DFT results

Formula & Space group & System & experimental value & Method & Remark & Result \\
\hline
(0001)-oriented Ni₂CoFe₂ surface & R-3m, No. 166 & 10.1 Å thick film & - & PBEsol & - & near-Fermi-level density of states (DOS, window half-width ≈ 0.2 eV) 1.195 states/eV per atom; spin polarization P close to the Fermi level -48.32 %; highest spin moment of any atom 2.426 μB \\
YCrPt6 & P4/mmm & Pd substituting for Pt (next to 8 Pt and 4 Y), 1 in 24 & - & HSE06 & - & near-Fermi-level density of states (DOS, window half-width ≈ 0.4 eV) 0.522 states/eV per atom; spin polarization P close to the Fermi level 23.23 %; net spin magnetization integrated over the cell 9.087 μB; highest spin moment of any atom 3.479 μB \\
(110)-oriented Al₂CuRu surface & Fm-3m, No. 225 & 4.2 Å thick film & - & r2SCAN+SOC & - & computed band-gap energy 0.00 eV \\
wolframite-type ScTaO4 & P2/c & Sn substituting for Sc, 1 in 4 & - & r2SCAN+D3(BJ)-ATM & - & computed maximum bandgap in the neighbourhood of the Fermi energy 3.581 eV; computed energy of the lowest unoccupied state relative to the highest occupied state 0.000 eV \\
Mg3Y2Cu & P63/mmc & - & - & PBEsol & - & computed band-gap energy 0.00 eV \\
(11-20)-oriented La₄N₂O surface & R-3m, No. 166 & 9.1 Å thick film & - & vdW-DF-cx & - & computed band-gap energy 0.00 eV \\
CoYSb₂ & P4/nmm, No. 129 & - & - & MACE-MPA-0 (machine-learned potential) & - & incompressibility 77 GPa \\
beta-germanium nitride & P6₃/m, No. 176 & rhodium incorporated on the germanium sublattice, 1 out of 18 & - & HSE06 & - & length of lattice vector a 7.988 Å; unit-cell parameter c 3.081 Å; average nearest-neighbor distance at the 4-coordinate dopant site 1.948 Å; change in average atomic volume 0.120 % \\
SnAl₂MgAs₄ & I-42m, No. 121 & - & - & PBEsol & doubtful: two programs disagree under PBEsol & V/N 25.1 Å³ per atom \\
L12 Cu₃Pd & - & germanium incorporated on the palladium sublattice, 1 out of 8 & - & HSE06 & - & near-Fermi-level density of states (DOS, window half-width ≈ 0.4 eV) 0.221 states/eV per atom \\
indium monotelluride & R-3m, No. 166 & - & InTe (I4/mcm): band gap 0.22 eV (polycrystal, optical absorption); InTe (tetragonal, I4/mcm): hole mass 0.26 m_e & HSE06+D3 & - & computed min. direct gap 0.941 eV; hole effective mass (harmonic mean over directions) 0.206 m0 \\
(11-20)-oriented GaTi₂C surface & R3m, No. 160 & 9.1 Å thick film & - & r2SCAN+SOC & - & E_vac − E_F 2.89 eV \\
(001)-oriented manganese disilicide surface & I4/mmm, No. 139 & 11.0 Å thick film & - & HSE06 & - & computed band-gap energy 0.00 eV \\
Ga₂SeSTe & Cc, No. 9 & - & - & PBEsol & - & median photon energy hν for optical transitions 4.692 eV \\
CuAu-type IrNb & - & - & a = 2.85, c = 3.861 Å (diffraction) & r2SCAN & - & length of lattice vector a 2.862 Å; unit-cell parameter c 3.869 Å \\
AlCo₃Zr₂ & P6₃/mmc, No. 194 & platinum incorporated on the cobalt sublattice, dopant: Pt, 5.56% & - & r2SCAN & doubtful: the average over energy may be far from the value at the Fermi level itself, and can even change the other way & near-Fermi-level density of states (DOS, window half-width ≈ 0.4 eV) 0.857 states/eV per atom \\
Sn₃TiS₆Se₂ & R-3m, No. 166 & tellurium incorporated on the selenium sublattice, 1 out of 4 & - & r2SCAN & - & median photon energy hν for optical transitions 3.828 eV \\
(311)-oriented palladium surface & - & 8.2 Å thick film & bulk Pd (Fm-3m): band gap 0 eV (a metal, no gap) & PBEsol & - & computed band-gap energy 0.00 eV \\
(010)-oriented Al₅Ag₄ surface & P-1, No. 2 & 8.5 Å thick film & - & HSEsol & - & computed band-gap energy 0.00 eV \\
FeTiP & P-62m, No. 189 & - & - & BLYP & doubtful: it includes the strain energy of another functional's geometry & formation energy per atom -0.81 eV per atom \\
PdPtCoV & I-4m2, No. 119 & iridium incorporated on the cobalt sublattice, 1 out of 8 & - & BEEF-vdW & doubtful & near-Fermi-level density of states (DOS, window half-width ≈ 0.4 eV) 1.026 states/eV per atom; spin polarization P close to the Fermi level -43.99 %; net spin magnetization integrated over the cell 3.406 μB; highest spin moment of any atom 1.439 μB \\
GST-427 & R-3m, No. 166 & neutral tellurium-on-antimony antisite defect, 52-atom host supercell, chemical potentials taken from the elemental phases & - & r2SCAN+rVV10 & - & defect formation enthalpy ΔH_f 1.09 eV \\
L10 titanium aluminide & - & antimony incorporated on the titanium sublattice, 1 out of 16 & - & HSE12+SOC & - & near-Fermi-level density of states (DOS, window half-width ≈ 0.4 eV) 0.460 states/eV per atom \\
In3Ga2As4Sb & Cm & neutral F interstitial, 30-atom cell, from the pure elements & - & HSE06 & doubtful: it includes the strain energy of another functional's geometry & defect formation enthalpy ΔH_f -1.08 eV \\